Computed values

Task: estimate the LDA result for Ga3AlN3As (space group Pm).
Answer: electronic DOS in a window of about ±0.4 eV centered on the Fermi energy 0.051 states/eV per atom

Task: estimate the PBEsol result for a (11-20) film of BaGeAs (about 9 Å thick, with P for the outermost As).
Answer: avg. NN distance r$_{NN}$ 2.711 Å, height difference Δz between the highest and lowest atoms 6.819 Å and nearest-neighbour separation between a substitutional atom and the host film 2.371 Å

Q: What does TASK give for AlGa$_{2}$S$_{3}$ (space group Cm)?
A: The m$_{e}$* is 0.78 mₑ.

Task: estimate the HSE06 result for Co$_{3}$B (space group Pnma).
Answer: electronic DOS in a window of about ±0.4 eV centered on the Fermi energy 0.325 states/eV per atom, electron spin polarization in an energy window around E$_{F}$ -39.42 % and largest local magnetic moment (spin contribution) 1.818 μB
In experiments on it, the ordered moment is 1.116 μB (for Co, saturation magnetization).

Task: estimate the WC result for the (001) surface plane of Y$_{2}$Al$_{3}$Si$_{2}$ (space group C2/m) (19.3 Å slab).
Answer: electron work function 3.77 eV

Q: What does HSE06 give for a neutral B-on-Sb antisite (site 2 of 3) in B6P2AsSb3 (space group P3m1) (48-atom cell, from the pure elements) (remark: doubtful: it includes the strain energy of another functional's geometry)?
A: The defect formation enthalpy ΔH$_{f}$ is 2.20 eV.

Task: estimate the PBEsol+D3 result for K$_{6}$ZnCdH$_{10}$ (space group I$\bar{4}$2m).
Answer: m$_{e}$* 0.54 mₑ

Q: What does r²SCAN give for the (100) surface plane of GaAl$_{2}$BN$_{4}$ (space group I$\bar{4}$) (10.6 Å slab) (remark: doubtful: a missing or small moment may come from starting with too little spin, or none)?
A: The valence band maximum below the vacuum level is 6.01 eV.

Q: What does PBEsol give for the (10$\bar{1}$0) surface plane of Ti$_{6}$Pb$_{2}$O (space group P$\bar{3}$m1) (20.6 Å slab)?
A: The electron work function is 4.07 eV.

Q: What does r2SCAN+SOC give for W substituting for V (site 1 of 2) in CaV3Sb4 (space group Fmmm) (1 in 12) (remark: doubtful: it includes the strain energy of another functional's geometry)?
A: The substitution energy E$_{sub}$ is 1.34 eV.

Q: What does HSE06 give for Ni$_{3}$Ge$_{2}$ (space group Pmma)?
A: The electronic DOS in a window of about ±0.2 eV centered on the Fermi energy is 0.368 states/eV per atom.

Task: estimate the rev-vdW-DF2 result for an ultrathin sheet of AgP$_{2}$BiSe$_{6}$ (space group R$\bar{3}$) (1 layer thick) (remark: doubtful).
Answer: valence band maximum below the vacuum level 5.86 eV

Task: estimate the BLYP result for a neutral Ta-on-Nb antisite defect (TaNb) in TiTa$_{2}$NbC$_{3}$ (space group R3m) (supercell of 28 atoms).
Answer: electronic DOS in a window of about ±0.4 eV centered on the Fermi energy 0.476 states/eV per atom

Task: estimate the r²SCAN result for D023 MgAg3 (space group I4/mmm).
Answer: electronic DOS in a window of about ±0.2 eV centered on the Fermi energy 0.235 states/eV per atom

Task: estimate the HSE06 result for TiNbGe (space group P4/nmm) (remark: doubtful: it includes the strain energy of another functional's geometry).
Answer: formation energy -0.58 eV per atom

Q: What does r²SCAN give for substitutional Cr on the Mn site (CrMn) in TiW$_{2}$Mn (space group F$\bar{4}$3m) (sublattice concentration 1/8)?
A: The substitution energy E$_{sub}$ is 0.15 eV.